Computed values

ULi₂Rb₂S₄ [C2/m, no. 12] by r2SCAN+rVV10 → electron effective mass in a direction tilted 5 degrees from the a axis 16 mₑ, me* (5° from c*) 45 mₑ
Pb₄Te₃I₂ [C2/m, no. 12] by r2SCAN+rVV10 → hole eff. mass (b direction) 0.10 mₑ, hole mass along the a-axis 0.28 mₑ, effective mass of holes along c* 7.3 mₑ
LaCrGe3 [P63/mmc] by r2SCAN meta-GGA → average volume per atom 20 Å3/atom [experiment: volume 19.20 Å³/atom (295 K, diffraction)]
In₅Cu₂Ba [Immm, no. 71] by r2SCAN meta-GGA → 450 nm reflectance 67 %, 550 nm reflectance 71 %, 633 nm reflectance 71 %, 650 nm reflectance 71 %
FeMn₂Ge₃ [Cmmm, no. 65] by r2SCAN meta-GGA → K0 128 GPa
UKCl₄ [C2/c, no. 15] by r2SCAN+U shifted to the HSE06 gap → refractive index in the long-wavelength limit 2.59, electronic dielectric constant 6.73, optical anisotropy Δn in the long-wavelength limit 1.960, optical anisotropy Δn (589 nm) 1.092, photon energy hν at the 1 per micron onset of direct absorption 0.85 eV, theoretical optical absorption onset relative to Eg 0.00 eV
Al₇Ag₄Ca₃ [C2/m, no. 12] by r2SCAN meta-GGA → shear modulus 36.3 GPa, Young's modulus 92.9 GPa, Poisson's ratio 0.28, ρ 4.39 g/cm3, incompressibility K 69.8 GPa, universal anisotropy index A^U 0.46
Cu₂Pd [I4/mmm, no. 139] by r2SCAN meta-GGA → volume-normalised absorption cross-section of a small spherical particle in water over 400–700 nm 21 μm²/μm³, volume-normalised absorption cross-section of a small spherical particle in water over 700–1350 nm 4.3 μm²/μm³
RbAcSiO4 [P21/m] by r2SCAN meta-GGA → hole eff. mass (b direction) 2.0 mₑ, hole eff. mass (12° from [101]) 6.8 mₑ, hole eff. mass (2° from [10−1]) 20 mₑ
HgGeSe [P2₁/m, no. 11] by r2SCAN+rVV10 → Hg 5d orbital occupancy per atom 10, normalized first moment of the occupied Hg 5d projected density of states about EF -7.32 eV, Ge 4s orbital occupancy per atom 1.9, normalized first moment of the occupied Ge 4s projected density of states about EF -7.62 eV, Ge 4p orbital occupancy per atom 2.1, Se 4p orbital occupancy per atom 4.4
AgAuNb2S4 [P-3m1] by r2SCAN meta-GGA → real part of the relative permittivity at 633 nm 9.5, absorptive part ε2 of the complex permittivity for 633 nm light 13
Pt₈RhFe₂ [C2/m, no. 12] by r2SCAN meta-GGA → first-neighbor distance r(Fe–Pt) 2.67 Å, first-neighbor distance r(Rh–Pt) 2.74 Å